Calculated properties

ferroelectric LiO3Ta (R3c) / PBEsol / C44 92.58 GPa / VRH Poisson's ratio 0.218 / polycrystalline longitudinal elastic wave velocity v_l 5.750 km s⁻¹ / transverse elastic wave velocity in the polycrystal 3.451 km s⁻¹ / Debye temperature derived from elastic moduli 519.0 K; vs lab value: C44 = 95.2 GPa (at constant electric field, at about 296 K, from ultrasonic velocities, on a single crystal), Poisson's ratio = 0.207 (trigonal, 298 K, Hill average of single-crystal elastic constants), longitudinal speed of sound = 6.19 km/s, transverse speed of sound = 3.6 km/s, Debye temperature = 452 K (single crystal, diffraction)
AlB2-type HfB2 (P6/mmm), +1.5% uniaxial strain along [0001] / PBEsol / mean ε_trans -0.279 %
MoS5SeW2 (Cm), ε_[010] = +2%, uniaxial / GFN1-xTB (tight binding) (remark: doubtful) / electron effective mass 0.86 m_e
C2SiZr (P3m1) / PBE (remark: doubtful: the cell is unstable against strain in DFT) / K_0 158 GPa
CoMoS2Se2, two-dimensional (2D) nanosheet, uniaxial ΔL/L_0 = -1.5% along the in-plane direction orthogonal to a shortest lattice vector / PBE / lateral strain ε_lat (in-plane) 0.775 %
Cd8Se7Te (C2/m) / PET-OMAD-S (machine-learned potential) / frequency of the lowest Γ-point optical mode (negative values denote imaginary frequencies) 24.63 cm⁻¹
alpha-GaO4P (P3_121), ε_biax = +3.6% in the (0001) plane, all other strains zero / LDA / total energy per atom referenced to zero strain 6.239 meV per atom / average in-plane stress (tensile positive) 2.577 GPa
CoMnNb2Sb2 (R3m), ε_[11-20] = -1.5%, uniaxial / PBE / lattice parameter a 4.240 Å / unit cell dimension c 20.68 Å / calculated density 8.491 g/cm^3 / average nearest-neighbor distance 2.550 Å / minimum distance from Nb to its nearest neighbors 2.504 Å / distance from niobium to the furthest atom in its first coordination sphere 2.994 Å
AlClO (Pmmn), ε_[100] = +1%, uniaxial / MACE-MPA-0+D3(BJ) (machine-learned potential) / frequency of the lowest Γ-point optical mode (negative values denote imaginary frequencies) 112.4 cm⁻¹
cubic ClCsO4 / HSE06@PBE / theoretical min. direct gap 7.223 eV
Bi2O10SbTa (P4mm), at a pressure of 1.5 GPa / WC / electronic density of states near the Fermi level (within about 0.4 eV) 0.378 states/eV per atom
HfSSe (P2_1/m), ε_[001] = +0.8%, uniaxial / r2SCAN+rVV10 (remark: without LO-TO splitting) / highest phonon wavenumber at q = 0 (without LO–TO splitting) 312 cm⁻¹
AsIn2P (P-4m2) / GFN1-xTB (tight binding) / relative total energy (Cm phase taken as zero) -2.55 meV per atom
P, two-dimensional (2D) nanosheet, +1.6% uniaxial strain along the shortest lattice vector, other dimensions fixed / r2SCAN / theoretical band gap 0.99 eV
AlN2Sc (P4/mmm) / AM05 (remark: without LO-TO splitting) / highest phonon wavenumber at q = 0 (without LO–TO splitting) 635 cm⁻¹
Cd2MgS3 (P3m1) / PBEsol / theoretical min. direct gap 1.467 eV